First-principles data

Compound, Symmetry, Case, Functional, Remark, Average volume per atom [Å^3/atom], measured
hexagonal Ga₃NiSc₃Ge₂, P-62m, -, SevenNet-0 (machine-learned potential), -, 16.9, -
In6NPSb4, Pmm2, -, PBEsol, -, 28.9, -
monoclinic TaBiO₄, P2/c, -, PBEsol, -, 13.2, TaBiO4 (Pnna): volume = 13.72 Å³/atom (diffraction)
cubic FeAlSr₆O₂, Fm-3m, -0.5% uniaxial deformation along [111], r2SCAN, doubtful: the cell isn't fully relaxed, 27.5, -
tetragonal ordered Cd₀.₅Zn₀.₅SnSb₂, I-4, -, HISS, -, 32.6, -
cubic Mo₄HfSc, F-43m, -, LDA, -, 17.1, -
CdSiN2, I-42d, -, HSE06, -, 11.7, -
bismuthinite (Bi₂S₃), Pnma, -, HSE06+D3(BJ), -, 23.6, volume = 25.36 Å³/atom (diffraction)
ZnAu3, Pm-3m, -, r2SCAN, doubtful, 16.7, ZnAu3 (Cmce): volume = 16.26 Å³/atom (diffraction)
tetragonal Zn₃La₂Ba, P4/mmm, -, N12, -, 28.0, -
hexagonal ScTe, P6₃/mmc, -, HSE06, -, 25.0, "volume = 24.71 Å³/atom (293 K, diffraction)"
CsSbCl6, R-3, +2.4% biaxial strain in the (0001) plane, WC, -, 31.9, -
Cd3ZnTe4, Pm, -, LDA, -, 31.8, -
monoclinic ordered Al₂As₀.₅Sb₀.₅Bi, P2/m, pressure: 1 GPa, HSE06, -, 22.8, -
orthorhombic RbO₂Cl, Cmcm, -, r2SCAN+D4, -, 19.7, -
tetragonal Au₃V, I4/mmm, -, optPBE-vdW, not the ground state, 17.4, -
rhombohedral BiSn₂SbTe₅, R3m, -, BEEF-vdW, -, 36.5, -
orthorhombic ordered Mg₀.₆Zn₀.₄O, Immm, pressure: 6 GPa, r2SCAN, -, 9.2, -
Ge3Sn3S2Se4, P-3m1, -, r2SCAN, -, 23.7, -
TiRu2Pt2Al3, P4mm, -, r2SCAN, -, 14.1, -
monoclinic Al₂BaO₄, C2, -3.6% uniaxial deformation along [001], PET-OMat-S (machine-learned potential), -, 15.2, unstrained Al2BaO4 (P6322): volume = 14.82 Å³/atom (diffraction)
tetragonal SnPbSe₂, P4/mmm, +0.8% isotropic strain within the (001) plane, sX-LDA, -, 27.7, -
Sr2Ca2Ru4SiGe3, I4mm, -, HSE06, -, 21.9, -
YCrSi, P4/nmm, -, HSE06, not the ground state; doubtful, 17.8, -